DFT results

With HSE, we obtain for tetragonal Mg1 O3 Zn2 in I4/mmm (-2.25% uniaxial strain along [001]) a theoretical band gap Eg of 3.44 eV. Experiment gives Mg1 O3 Zn2 (alloy, P63mc) a band gap of 3.99 eV (film, optical transmission).
With TPSS, we obtain for TiSiC2 in P3m1 a directional harmonic mean hole mass ⟨1/mh*⟩⁻¹ of 0.378 m0.
With GGA-PBE, we obtain for tetragonal Hf2 Pd1 in I4/mmm a mean density of states in a window of roughly ±0.2 eV centred on EF of 0.659 states/eV per atom and an average Fermi velocity of 4.468 10⁵ m/s.
Calculations on trigonal Mg2 N2 Sr1 in P-3m1 (-0.8% biaxial strain in the (0001) plane) with PET-OMAD-S (machine-learned potential) yield a mean atomic volume of 14.1 A^3/atom.
Calculations on tetragonal LaC2 in I4/mmm with PET-OMat-S (machine-learned potential) yield a bulk elastic modulus of 90 GPa. As measured, it has a bulk modulus of 76.3 GPa (tetragonal CaC2-type, 300 K, synchrotron powder XRD in diamond anvil cell).
With GGA-PBEsol, we obtain for tetragonal Al1 In1 P2 in P-4m2 a D_calc of 3.713 g/cc, a ⟨dNN⟩ of 2.436 Å, a cell length a of 4.009 Å, a unit cell dimension c of 11.34 Å and an average distance from the In site to its 4 nearest neighbors of 2.523 Å.
With r²SCAN, we obtain for AlB2-type NbB2 in P6/mmm a mean density of states in a window of roughly ±0.2 eV centred on EF of 0.327 states/eV per atom, an average Fermi velocity of 8.561 10⁵ m/s, an isotropically averaged Drude plasma energy of 8.629 eV, a basal-plane Drude plasma energy ħω_p of 8.495 eV, a Drude plasma frequency for light polarized along c of 8.890 eV and a ρ × λ (directional average) of 6.031 10⁻¹⁶ Ω m².
With TASK, we obtain for NaCl-type barium monoselenide an electron effective mass m* of 0.41 m0.
Calculations on AgCuSn2 in P-3m1 with r²SCAN (remark: without LO-TO splitting) yield a highest Γ-point phonon frequency of 189 cm⁻¹.
With PBEsol+D3(BJ), we obtain for perovskite potassium trifluoromagnesate in Pm-3m (at 3 GPa) a mean atomic volume of 11.9 A^3/atom. As measured, KMgF3 (Pm-3m) at ambient pressure has a volume of 12.67 Å³/atom (diffraction).
With PET-OMat-S (machine-learned potential), we obtain for tetragonal Al2 Ir1 Pt1 in P4/mmm a min. optical phonon freq. at Γ (imag. as negative) of 59.18 cm⁻¹.
With DFT-LDA, we obtain for tetragonal Al1 As2 Ga2 N1 in I-4m2 a theoretical band gap Eg of 0.00 eV.